compound, symmetry, case, lab value, method, remark, result
Ti3Pd3SiGe2, "P-62m, No. 189", -, -, DFT-r2SCAN, -, mean atomic volume 15.2 Å³/atom
IrO2, P42/mnm, "(100) surface, 11.2 Å film", -, DFT (LDA), -, average DOS within approximately ±0.2 eV of the Fermi level 0.782 states/eV per atom
FeNiZn2, "P4/mmm, No. 123", -, -, r2SCAN+rVV10, -, mean atomic volume 12.0 Å³/atom
La2Ni2Ga, "C2/c, No. 15", -, -, PET-OMat-S (machine-learned potential), -, bulk elastic modulus 69 GPa
MgYAu4Al2, "R-3m, No. 166", "V_Al^{0}, 32-atom cell", -, DFT-r2SCAN, -, average nearest-neighbor outward relaxation at the defect site 0.064 Å; maximum atomic displacement in the host lattice 0.386 Å
FePd4CoPt3, Cm, -, -, HISS, -, calculated band gap Eg 0.00 eV
W3NbMo2Pt2, "I2_12_12_1, No. 24", -, -, DFT-r2SCAN, doubtful: it includes the strain energy of another functional's geometry, ΔH_mix relative to W3Mo3Pt2 (P-4m2) and W3Nb3Pt2 (P-4m2) -0.648 meV per atom
Co2Ni7, "P-31m, No. 162", "(11-20) surface, 4.2 Å film", -, DFT-HSE06, doubtful: it includes the strain energy of another functional's geometry, specific surface energy 1.88 J m-2
MgAu2Bi, P4/mmm, -, -, PET-OMat-S (machine-learned potential), -, E_f -0.31 eV per atom
MgZn4O5, Immm, "(010) surface, 6.4 Å film", "Zn0.8Mg0.2O (P63mc): electron affinity 3.7 eV (film, UPS and UV-vis Tauc gap)", DFT-r2SCAN, -, EA 3.38 eV
V2AuS4, Imm2, "(110) surface, 15.3 Å film", -, HSE12s, doubtful: it includes the strain energy of another functional's geometry, specific surface energy 0.72 J m-2
Ca5AuSi2, Fmmm, "Ga substituting for Si, 1 in 8", -, DFT-HSE06, -, average DOS within approximately ±0.4 eV of the Fermi level 0.467 states/eV per atom
InAl5P6, "C222, No. 21", "P_i^{0}, 24-atom cell, from the pure elements", -, DFT-r2SCAN, -, formation energy E_f 3.59 eV
Al3P2As, "P3m1, No. 156", -, -, DFT-r2SCAN, -, lattice parameter a 3.917 Å; lattice constant c 9.596 Å
Cd3STe2, "P3m1, No. 156", -, -, DD-r2SCANH, -, calculated widest band gap in the vicinity of the Fermi level 1.288 eV; calculated energy gap between occupied and unoccupied states 1.288 eV
Y3Ru2Al9, "Immm, No. 71", "Ge_Al (8-fold site), 1 in 18", -, DFT-HSE06, -, average DOS within approximately ±0.4 eV of the Fermi level 0.295 states/eV per atom